Simulation summary

r2SCAN meta-GGA gives Nb2CAs MAX phase an energy of formation of -0.75 eV per atom. HSE06+D3 predicts that orpiment (As2S3) in P21/c has a volume of 21.8 Å³ per atom. Experiment gives As2S3 (P21/c) a volume of 23.38 Å³/atom (diffraction). diffusion Monte Carlo gives GaCl3 in No. 12 (on the r2SCAN+rVV10 structure) a cohesive energy of 3.17 eV per atom. When GaCl3 (phase not stated) is measured, the cohesive energy is 2.97 eV per atom (heats of formation). revPBE gives Pr3Ga3Ge2O10S3 in P-62c a volume of 16.5 Å³ per atom. BEEF-vdW predicts that cubic SrTiO3 in Pm-3m has a volume of 12.3 Å³ per atom. In the lab, SrTiO3 (Pm-3m) shows a volume of 11.85 Å³/atom (diffraction). r2SCANh predicts that L12 NbRh3 has a volume of 14.3 Å³ per atom. In the lab, it shows a volume of 14.34 Å³/atom (diffraction). HSE06 hybrid DFT gives A15 V3Sn a volume of 16.5 Å³ per atom. Experimentally, it has a volume of 15.23 Å³/atom (diffraction). revPBE gives inverse spinel MgIn2S4 in No. 74 (remark: in the model cell's axes, which needn't be the real crystal's) an elastic constant C11 of 108 GPa, an elastic constant C12 of 28.6 GPa, an elastic constant C13 of 51.9 GPa, an elastic constant C33 of 80.6 GPa, an elastic constant C44 of 36.4 GPa and an elastic constant C66 of 14.2 GPa. rVV10 predicts that rock-salt SrTe in Fm-3m has an isotropic shear modulus of 21.2 GPa, an isotropic Young's modulus of 52.7 GPa, an isotropic Poisson's ratio of 0.245, an elastic constant C11 of 82.0 GPa, an elastic constant C12 of 10.8 GPa and an elastic constant C13 of 10.8 GPa. PBE0 predicts that half-Heusler TiNiSn in F-43m has an elastic constant C33 of 252 GPa, an elastic constant C44 of 76.4 GPa and an elastic constant C66 of 76.4 GPa. evGW0 gives cubic SrF2 (on the r2SCAN structure) a calculated band gap of 11.59 eV. BLYP gives Na2In2GeSe6 in Cc a volume of 32.7 Å³ per atom. In the lab, it shows a volume of 28.33 Å³/atom (293 K, diffraction).